We ran PBEsol on calcium difluoride (Pnma, No. 62) and found that its theoretical density is 3.538 g/cm³, its average nearest-neighbor distance is 2.303 Å, its a is 5.908 Å, its unit cell dimension b is 3.564 Å, its cell length c is 6.959 Å and its mean bond length between the Ca site and its 7 nearest neighbours is 2.337 Å. In experiments on CaF2 (Pnma), a = 6.018, b = 3.614, c = 7.023 Å (single crystal, single-crystal X-ray diffraction, on the paper's own axes). In experiments on CaF2 (fluorite, Fm-3m), the density is 3.186 g/cm³ (X-ray density).
We ran BLYP on CoZnO2 (Cm, No. 8) and found that its magnetic moment per atom is 0.75 μB/atom.
We ran PBE on ZrSiC2 (R3m, No. 160) and found that its computed energy band gap is 0.64 eV.
We ran PBE on TaNbN2 (P-6m2) and found that its E_form is -1.16 eV/atom.
We ran PBE on In3Ga3P5As (P3m1, No. 156) and found that its volume per atom is 24.1 Å³/atom.
When PtNi3Al4 (R3, No. 146) is calculated with PET-OMat-S (machine-learned potential), the compression modulus is 160 GPa.
We ran LDA on W3VS8 (P-6m2, No. 187) (-1.5% (0001) biaxial strain) (remark: doubtful: the run may have ended in a false, metastable or unconverged electronic or spin state) and found that its magnetic moment per atom is 0.01 μB/atom.
We ran PBEsol on C15 ScFe2 and found that its volume per atom is 13.3 Å³/atom. Experimentally, it has a volume of 14.53 Å³/atom (diffraction).
When CdZn2SSe2 (P3m1, No. 156) is calculated with PBEsol, the lowest optical phonon frequency at Γ (imaginary shown as negative) is 41.36 cm-1.
When NbMn2Al (Fm-3m) is calculated with PBE, the volume per atom is 13.5 Å³/atom.
We ran rSCAN on ScYN2 (P4/mmm, No. 123) and found that its directional harmonic mean hole mass ⟨1/m_h*⟩⁻¹ is 0.356 m_0.
When TiWCoAl3 (Amm2, No. 38) is calculated with PBEsol, the theoretical density is 7.280 g/cm³, the average nearest-neighbor distance is 2.648 Å, the a is 3.885 Å, the unit cell dimension b is 3.724 Å, the cell length c is 11.71 Å and the mean bond length between the W site and its 12 nearest neighbours is 2.720 Å.
When Mn2PtNi5 (P4/mmm, No. 123) is calculated with PET-OMat-S (machine-learned potential), the lowest optical phonon frequency at Γ (imaginary shown as negative) is 120.0 cm-1.
When Ge3SiO8 (R-3) (-0.8% uniaxial strain along [1-100]) is calculated with MACE-MPA-0 (machine-learned potential), the volume per atom is 8.6 Å³/atom.
When ordered Zr1.5Hf1.5N4 (Imm2, No. 44) is calculated with PET-MAD-S 1.6 (machine-learned potential), the G_VRH is 102.3 GPa and the isotropic Young's modulus in the Voigt–Reuss–Hill (VRH) scheme is 265.7 GPa.
We ran PBEsol on hexagonal pentatantalum trisilicide and found that its DOS within ~0.4 eV of E_F is 0.618 states/eV per atom.
When GeBi3SbS7 (P3m1, No. 156) is calculated with PBE, the electron band mass is 0.23 m_0.
We ran PBEsol on GaAl2N3 (Cmc2_1, No. 36) (-2.4% (001) biaxial strain) and found that its d_max from Ga to its first coordination shell is 1.942 Å and its out-of-plane strain ε_⊥ for the (001) orientation is 1.263 %.
We ran PBE on Ba2ZrTaO6 (P4/mmm, No. 123) and found that its a is 4.178 Å, its cell length c is 8.387 Å, its theoretical density is 7.291 g/cm³ and its average nearest-neighbor distance is 2.246 Å.
When CaMn2O3 (Cmmm) is calculated with CHGNet 0.3.0 (machine-learned potential), the lowest optical phonon frequency at Γ (imaginary shown as negative) is -126.5 cm-1.
We ran vdW-DF-cx on tetragonal BaTiO3 (P4mm) (remark: doubtful) and found that its directional harmonic mean hole mass ⟨1/m_h*⟩⁻¹ is 1.157 m_0.
We ran CHGNet 0.3.0 (machine-learned potential) on PbCdS2 (P3m1, No. 156) (P = 0.5 GPa) and found that its volume per atom is 29.5 Å³/atom.
We ran MACE-MPA-0 (machine-learned potential) on Mg6CoNi2 (P2, No. 3) (+1% (001) biaxial strain) and found that its volume per atom is 17.5 Å³/atom.
We ran PBEsol on silicon diphosphate (P6_3/m, No. 176) (-1.5% (0001) biaxial strain) and found that its volume per atom is 11.4 Å³/atom. As measured, unstrained SiP2O7 (P21/c) has a volume of 11.01 Å³/atom (diffraction).